DFT results

Calculations on LiSnSb in Cmc21 with PET-OMAD-S (machine-learned potential) yield a volume per atom of 24.3 Å3/atom. With PET-OMAD-S+D3(BJ) (machine-learned potential), we obtain for BiSbSe₂Te in R3m, No. 160 (-2% [1-100] uniaxial strain) a volume per atom of 27.0 Å3/atom. With RPBE, we obtain for RuPtNiSi₆ in Imm2, No. 44 a volume per atom of 15.2 Å3/atom. Calculations on Sn8STe7 in Pmmm (-2% biaxial strain in the (100) plane) with PBEsol yield a volume per atom of 29.1 Å3/atom. Calculations on MoSSe in P6₃mc, No. 186 with PBE+D3(BJ) yield a volume per atom of 18.4 Å3/atom. With r2SCAN, we obtain for Cu₂Se in Pn-3m, No. 224 (at 1.5 GPa) a volume per atom of 22.6 Å3/atom. In the lab, Cu2Se (F-43m) at ambient pressure shows a volume of 16.60 Å³/atom (diffraction). With PET-OMAD-S+D3(BJ) (machine-learned potential), we obtain for Sb₃InS₃Se₃ in R3m, No. 160 a volume per atom of 23.1 Å3/atom. Calculations on ReO3-type AlF₃ ((111) biaxial strain, ε = -0.75%) with MACE-MPA-0 (machine-learned potential) yield a volume per atom of 12.0 Å3/atom. Experiment gives unstrained AlF3 (R-3c) a volume of 10.92 Å³/atom (diffraction). Calculations on Y₃Sc₂N₅ in R-3m, No. 166 with PBEsol yield a volume per atom of 13.1 Å3/atom. With PET-OMat-S (machine-learned potential), we obtain for TaVO₅ in P2₁/m, No. 11 (-2% [100] uniaxial strain) a volume per atom of 13.1 Å3/atom. Experiment gives unstrained TaVO5 (Pnma) a volume of 16.19 Å³/atom (diffraction). Calculations on Si₂CGe in P3m1, No. 156 (-2.4% [0001] uniaxial strain) with GFN1-xTB (tight binding) yield a volume per atom of 16.4 Å3/atom. Calculations on NbW2Ge3Si3 in I4mm (+1% biaxial strain in the (100) plane) with PET-OMAD-S (machine-learned potential) yield a volume per atom of 14.7 Å3/atom. With PBE, we obtain for Nd₂ZnO₄ in I4/mmm, No. 139 a volume per atom of 13.4 Å3/atom. With r2SCAN, we obtain for Nb2MoSi6 in C222 (-2.25% biaxial strain in the (001) plane) a volume per atom of 13.6 Å3/atom. Calculations on GeSi₂O₆ in C2, No. 5 with MACE-MPA-0 (machine-learned potential) yield a volume per atom of 13.6 Å3/atom. Calculations on Zr₂CN in Pmmn, No. 59 with PET-OMat-S (machine-learned potential) yield a volume per atom of 12.6 Å3/atom.